Relaxed structures from a DFT study of Mn on Ti's site in Pb2ZrTiO6 (R3m)

They can include metastable forms and reference structures, such as a clean host or a free molecule. Learned potentials proposed many of the starting structures, and made any amorphous part.

A periodic cell (36 O, 12 Pb, 6 Ti and 6 Zr atoms), relaxed in DD-RSH-CAM with forces of up to 0.20 eV/Å left:
60
Lattice="5.7339 -6.621 -4.7477 -2.867 8.2762 -4.7477 5.7339 6.621 4.7477" pbc="T T T"
O 4.246 2.461 -7.635
Ti 2.841 1.717 -6.239
O 5.717 -1.652 -5.345
O 4.303 0.84 -5.344
O 2.908 3.303 -5.313
O 1.431 5.826 -5.32
O 4.31 5.802 -5.342
O 7.144 5.828 -5.293
Pb 5.659 3.339 -4.724
Zr 5.678 0.03 -3.883
Zr 2.83 5.013 -3.866
Zr 8.558 4.958 -3.89
O 4.198 -0.885 -2.875
O 7.186 -0.883 -2.906
O 5.737 1.768 -2.9
O 1.404 4.071 -2.854
O 4.377 4.097 -2.897
O 7.092 4.09 -2.871
O 8.724 6.716 -2.914
O 2.952 6.758 -2.877
O 7.273 9.024 -2.871
O 1.561 9.099 -2.859
O 4.266 9.111 -2.919
Pb -0.218 6.568 -2.451
Pb 5.866 -3.18 -2.414
Pb 8.478 1.651 -2.403
Pb 2.792 1.801 -2.41
Pb 5.679 6.715 -2.389
Ti 2.908 -1.606 -1.486
Ti 8.666 -1.649 -1.489
Ti -0.024 3.326 -1.498
Ti 5.712 3.353 -1.489
Ti 2.81 8.263 -1.485
O 2.81 0.001 -0.556
O 8.544 0.014 -0.6
O 1.406 2.507 -0.581
O 4.284 2.515 -0.592
O 7.128 2.492 -0.59
O 10.026 2.505 -0.601
O 5.732 4.972 -0.573
O 4.335 7.501 -0.596
O 7.193 7.455 -0.593
O 2.95 9.947 -0.587
O 4.313 12.442 -0.604
O 1.499 7.472 -0.534
Pb 0.133 -0.007 -0.005
Pb 5.839 0.058 0.018
Pb 2.794 4.994 0.019
Pb 8.531 5.001 0.013
Pb 5.641 9.904 -0.009
Zr 2.923 1.672 0.896
Zr 8.692 1.674 0.863
Zr 5.697 6.628 0.89
O 5.736 8.399 1.844
O 4.419 10.774 1.84
O 2.806 3.433 1.865
O 8.53 3.415 1.85
O 4.169 5.781 1.874
O 7.222 5.764 1.852
Pb 5.955 3.262 2.304

A periodic cell (1 Mn, 36 O, 12 Pb, 5 Ti and 6 Zr atoms, charge +3, net moment 2 μB), relaxed in HSE06 with forces of up to 0.15 eV/Å left:
60
Lattice="5.7339 -6.621 -4.7477 -2.867 8.2762 -4.7477 5.7339 6.621 4.7477" pbc="T T T"
O 4.193 2.35 -7.628
Mn 2.885 1.559 -6.379
O 5.858 -1.664 -5.414
O 4.323 0.784 -5.4
O 2.994 3.139 -5.405
O 4.309 5.697 -5.284
O 7.145 5.765 -5.272
O 1.53 5.96 -5.341
Pb 2.813 -1.473 -4.819
Pb 5.627 3.325 -4.723
Zr 5.706 0.031 -3.952
Zr 8.506 4.984 -3.88
Zr 2.886 5.093 -3.928
O 1.27 3.823 -3.576
O 4.201 -0.937 -2.952
O 4.207 9.003 -2.962
O 4.245 3.971 -2.873
O 7.042 4.049 -2.886
O 7.125 -0.933 -2.841
O 5.72 1.69 -2.821
O 8.661 6.668 -2.794
O 7.204 8.889 -2.729
O 1.517 9.081 -2.705
Pb -0.213 6.554 -2.559
O 2.875 6.621 -2.647
Pb 5.781 -3.032 -2.519
Pb 2.882 1.721 -2.478
Pb 8.386 1.564 -2.433
Pb 5.811 6.788 -2.415
Ti 2.771 8.217 -1.616
Ti 8.666 -1.69 -1.49
Ti 5.685 3.34 -1.46
Ti 2.919 -1.631 -1.443
Ti -0.1 3.231 -1.377
O 2.804 0.037 -0.558
O 8.51 -0.035 -0.586
O 1.457 2.528 -0.612
O 7.101 2.44 -0.54
O 4.315 2.456 -0.506
O 5.672 4.967 -0.549
O 7.358 7.351 -0.533
O 4.604 7.748 -0.548
O 3.294 10.003 -0.537
O 10.084 2.498 -0.394
O 1.612 7.554 -0.384
O 4.331 12.554 -0.433
Pb 5.9 0.216 -0.211
Pb 0.209 -0.045 -0.141
Pb 2.763 4.886 -0.028
Pb 5.306 9.647 0.239
Zr 2.9 1.649 0.919
Zr 5.706 6.511 0.928
Zr 8.688 1.63 0.963
O 2.765 3.402 1.872
O 4.146 5.737 1.892
O 7.213 5.682 1.905
O 4.385 10.713 1.918
O 5.634 8.315 1.963
O 8.487 3.277 2.075
Pb 6.042 3.27 2.276

A periodic cell (36 O, 12 Pb, 6 Ti and 6 Zr atoms), relaxed in HSE06 with forces of up to 0.15 eV/Å left:
60
Lattice="5.7339 -6.621 -4.7477 -2.867 8.2762 -4.7477 5.7339 6.621 4.7477" pbc="T T T"
O 4.235 2.384 -7.627
Ti 2.856 1.658 -6.235
O 5.76 -1.663 -5.327
O 4.257 0.789 -5.323
O 2.91 3.312 -5.332
O 1.39 5.761 -5.31
O 4.273 5.839 -5.317
O 7.128 5.756 -5.318
Pb 2.863 -1.648 -4.746
Pb 5.724 3.313 -4.745
Zr 5.735 -0.003 -3.862
Zr 2.856 4.965 -3.858
Zr 8.586 4.963 -3.865
O 4.235 -0.921 -2.883
O 7.266 -0.84 -2.875
O 5.654 1.746 -2.883
O 1.367 4.035 -2.875
O 7.104 4.03 -2.874
O 4.393 4.128 -2.883
O 2.802 6.716 -2.874
O 8.552 6.718 -2.88
O 4.255 8.988 -2.883
O 1.539 9.099 -2.877
O 7.267 9.083 -2.884
Pb 5.77 -3.303 -2.412
Pb 2.892 1.657 -2.413
Pb 8.625 1.678 -2.413
Pb -0.038 6.63 -2.418
Pb 5.721 6.666 -2.423
Ti 2.872 -1.662 -1.483
Ti 8.597 -1.65 -1.483
Ti 0.007 3.312 -1.485
Ti 5.738 3.324 -1.485
Ti 2.85 8.265 -1.485
O 2.894 -0.003 -0.578
O 8.636 -0.005 -0.58
O 1.384 2.441 -0.566
O 7.12 2.443 -0.564
O 4.268 2.525 -0.574
O 10.009 2.522 -0.574
O 5.76 4.956 -0.577
O 4.26 7.409 -0.576
O 1.41 7.49 -0.568
O 7.137 7.488 -0.579
O 2.915 9.927 -0.575
O 4.28 12.456 -0.569
Pb 0.011 0.006 -0.009
Pb 5.739 0 -0.004
Pb 2.876 4.976 -0.006
Pb 5.72 9.932 0.001
Zr 2.874 1.65 0.883
Zr 8.602 1.663 0.882
Zr 5.735 6.614 0.883
O 2.786 3.402 1.869
O 8.538 3.405 1.874
O 4.239 5.685 1.867
O 7.261 5.781 1.868
O 5.643 8.365 1.86
O 4.4 10.76 1.865
Pb 5.736 3.318 2.341
